DFT results

formula, symmetry, theory, result, experimental value
rhombohedral La2Te3 (lanthanum(III) telluride), R-3m, GGA-PBE, formation energy per atom -1.49 eV atom⁻¹, "La2Te3 (I-43d): formation enthalpy -784.9 kJ/mol, or -1.627 eV/atom"
orthorhombic Fe2W3O12, -, r²SCAN+U, largest atomic magnetic moment 4.05 μ_B; magnetic polarization J 0.00 T; energy of the lowest non-ferromagnetic order relative to the ferromagnetic state -5 meV per magnetic atom, -
hexagonal AlBS3, P61, HSEsol, calculated min. direct gap 3.70 eV; calculated density 2.64 g/cm^3; ΔE vs. competing phases 13 meV per atom, -
orthorhombic BeMnO2, Pna21, r2SCAN meta-GGA, cell volume per atom 9.4 Å^3/atom, -
Cs2MnF5, P4/mmm, r2SCAN meta-GGA, calculated density 3.98 g/cm^3; ΔE vs. competing phases -36 meV per atom; crystal binding energy relative to isolated atoms 4.16 eV atom⁻¹, -
monoclinic PtICl, C2/c, HSE06 hybrid DFT, calculated min. direct gap 2.20 eV, -
Cu2VO4, I41/amd, r2SCAN meta-GGA, formation energy per atom -1.59 eV atom⁻¹, -
cubic CaSc2O4 (calcium scandate), Fd-3m, GGA-PBE, formation energy per atom -3.38 eV atom⁻¹, -
1T-Gd2CCl2, -, r²SCAN+rVV10, calculated density 5.88 g/cm^3; ΔE vs. competing phases 12 meV per atom; crystal binding energy relative to isolated atoms 5.55 eV atom⁻¹, -
monoclinic Rb2LiFeO4, C2, GGA-PBE, calculated density 3.71 g/cm^3; ΔE vs. competing phases -2 meV per atom; crystal binding energy relative to isolated atoms 4.07 eV atom⁻¹, -
monoclinic CsNiO2, C2/c, r²SCAN+U, formation energy per atom -1.11 eV atom⁻¹, -
Cs2NaCo(CN)6, Fm-3m, r²SCAN+rVV10, formation energy per atom -0.24 eV atom⁻¹, -
rhombohedral LaNi3, R-3m, r2SCAN meta-GGA, cell volume per atom 15.0 Å^3/atom, volume 15.56 Å³/atom (diffraction)
rhombohedral Li2SiTeO6, R3, r2SCAN meta-GGA, B_0 186 GPa, -
hexagonal LaZnGa, P63mc, r2SCAN meta-GGA, shear modulus 44 GPa; Young's modulus (Y) 107 GPa, -
hexagonal lithium cadmium borate, -, HSE06 hybrid DFT, calculated min. direct gap 4.20 eV, -
hexagonal LuAuAl, P-6m2, r2SCAN meta-GGA, cell volume per atom 20.0 Å^3/atom, -
rhombohedral HgIn6Bi2, R-3m, GGA-PBE, formation energy per atom 0.04 eV atom⁻¹, -
Rb2HgS2, C2/m, r²SCAN+rVV10, shear modulus 5 GPa; Young's modulus (Y) 15 GPa, -
FrRaBiThO6, P4/nmm, r2SCAN meta-GGA, formation energy per atom -2.46 eV atom⁻¹, -
Fr2PdBr2Cl2, Cmce, r²SCAN+rVV10, calculated min. direct gap 0.89 eV, -
Y3Rh, Pnma, r2SCAN meta-GGA, formation energy per atom -0.52 eV atom⁻¹, -
Heusler ScPd2Sn, Fm-3m, GGA-PBE, cell volume per atom 17.9 Å^3/atom, volume 17.19 Å³/atom (diffraction)
orthorhombic tantalum(V) nitride, -, GGA-PBE, cell volume per atom 13.0 Å^3/atom, volume 12.82 Å³/atom (diffraction)
rhombohedral Si7H10, R3, r2SCAN meta-GGA, calculated density 1.14 g/cm^3; ΔE vs. competing phases 60 meV per atom; crystal binding energy relative to isolated atoms 3.24 eV atom⁻¹, -
orthorhombic BeAl2S4, Pmn21, r2SCAN meta-GGA, formation energy per atom -1.25 eV atom⁻¹, -
cubic Cs2NaAlF6, Fm-3m, r2SCAN meta-GGA, shear modulus 18.1 GPa; Young's modulus (Y) 48 GPa, -
post-perovskite NaIrO3, -, r²SCAN+rVV10, calculated band-gap energy 0.00 eV, -
hexagonal LiMnB4, P6/mmm, r2SCAN meta-GGA, formation energy per atom -0.24 eV atom⁻¹, -
trigonal La2IrI2, P-3m1, vdW-DF-cx, calculated band-gap energy 0.00 eV, -
Ca2Mn5Al3, I4/mmm, r2SCAN meta-GGA, calculated density 3.63 g/cm^3; crystal binding energy relative to isolated atoms 3.28 eV atom⁻¹; density of states at the Fermi level 0.43 per eV per atom, -
hexagonal TlNb6Te3S5, P-6, r2SCAN meta-GGA, calculated density 7.09 g/cm^3; ΔE vs. competing phases 28 meV per atom; crystal binding energy relative to isolated atoms 5.10 eV atom⁻¹; density of states at the Fermi level 0.26 per eV per atom, -